Computed values

compound	symmetry	method	result	observed
C6H12K2MnN8O16	P-1	HSE06	theoretical band gap Eg 2.4 eV	-
Ir	R3̄m	r2SCAN	cell volume per atom 14 Å³ per atom	Ir (Fm-3m): volume 14.15 Å³/atom (diffraction)
SnBeAg₂Se₄	I4̄2m	r2SCAN+rVV10	Pugh's ratio B/G 3.44; speed of sound (longitudinal) 3.81 km s⁻¹; transverse sound velocity 1.74 km s⁻¹; average elastic wave velocity vm 1.96 km s⁻¹; Debye characteristic temperature 202 K; κph,min 0.49 W m⁻¹ K⁻¹	-
PbK₂Cl₄F₂	C2/m	r2SCAN+rVV10	enthalpy of formation -1.9 eV per atom	-
Ti3TaNb4	Immm	r2SCAN	ρλ product along the least favorable axis 11.2 ×10⁻¹⁶ Ω m²; spin polarization of the current 19 %	-
Pt₂NbTi₅	P4̄m2	r2SCAN	PDOS(EF) of titanium 3d orbitals per eV per atom of Ti 0.71; PDOS(EF) of niobium 4d orbitals per eV per atom of Nb 0.71; PDOS(EF) of platinum 5d orbitals per eV per atom of Pt 0.19	-
CuAg₃S₂	I4₁/a	r2SCAN	enthalpy of formation -0.1 eV per atom	-
TaCoRuPt	Pmmm	r2SCAN	elastic modulus c11 328 GPa; elastic modulus c12 210 GPa; elastic modulus c13 175 GPa; elastic modulus c22 415 GPa; elastic modulus c23 202 GPa; elastic modulus c33 405 GPa	-
In₂ZnGeO₆	R3	r2SCAN	G 65.1 GPa; Young's modulus of elasticity 171 GPa; Poisson coefficient 0.31; density 6.88 g cm⁻³; bulk modulus under hydrostatic loading 146 GPa; universal elastic anisotropy index 0.95	-
InPt₃Sc₂	P3̄m1	r2SCAN	mean Bader basin volume V_Bader of Sc 9.9 Å3; mean Bader basin volume V_Bader of Pt 23.4 Å3; mean Bader basin volume V_Bader of In 15.8 Å3	-
ScBeCsTe₃	Cmcm	r2SCAN+rVV10	hole effective mass along the a axis 0.15 m_0; hole effective mass along c 0.90 m_0; hole effective mass along b 3.8 m_0	-
Na2US3	C2/m	r2SCAN	PDOS(EF) of uranium 6d orbitals per eV per atom of U 0.051; PDOS(EF) of uranium 5f orbitals per eV per atom of U 0.77; PDOS(EF) of sulfur 3p orbitals per eV per atom of S 0.033	-